r²SCAN gives Na2ScO2F [#164] a theoretical minimum direct band gap of 5.36 eV. PBE predicts that the −2%-strained H$_3$CO–Si–Si–NH$_2$ dimer configuration has a strain plus steric repulsion energy of 0.17 eV per dimer and an ionization energy (IE) of 3.57 eV. r²SCAN gives AgSc$_3$N [Pm-3m, no. 221] a maximum local moment m$_{max}$ of 0.14 μB, a saturation magnetization of 0.16 T, a modulus of the electron spin polarization P(E$_F$) of 62 % and a lowest energy among non-FM spin configurations, referenced to FM of 19 meV per magnetic atom. band alignment in G0W0 (on r²SCAN's bands) gives a (001)-oriented Ga$_2$HgSeS$_3$ surface [P2, no. 3] an IP (G0W0) of 7.72 eV and an E$_{vac}$ − E$_{CBM}$ (G0W0, most stable face) of 5.14 eV. r²SCAN+rVV10 gives ZrLi$_2$I$_6$ [R-3, no. 148] a ΔH$_f$ of -1.22 eV atom⁻¹. r²SCAN gives Al$_4$GaMo [C222$_1$, no. 20] a ΔH$_f$ of -0.23 eV atom⁻¹. r²SCAN gives Co$_2$ErSi$_2$ [I4/mmm, no. 139] an average volume per atom of 14.1 Å³ per atom. In the lab, it shows a volume of 14.56 Å³/atom (295 K, diffraction). HSE06+D3 gives Sc$_{16}$Pb$_4$O$_{19}$F$_{18}$ [C2, no. 5] a ΔH$_f$ of -3.56 eV atom⁻¹. HSE06 predicts that ThBi$_2$O$_4$Cl$_2$ [I4/mmm, no. 139] has a theoretical minimum direct band gap of 4.07 eV. r²SCAN+rVV10 predicts that a (0001)-oriented InLuS$_2$ surface [R-3m, no. 166] has a γ$_{surf}$ of 0.21 J/m². LDA gives Ge in the Si(001) surface at a strain of −3% and Sb chemical potential Δμ = −0.32 eV a surface free energy of 0.831 J/m², a chemical potential for surface clearing of -0.830 eV, an absolute chemical potential offset from the nearest phase boundary of 0.51 eV and a segregation energy E$_{seg}$ of -0.0532 eV. r²SCAN gives a (211)-oriented B2 GaRu surface [Pm-3m, no. 221] a γ$_{surf}$ of 2.16 J/m².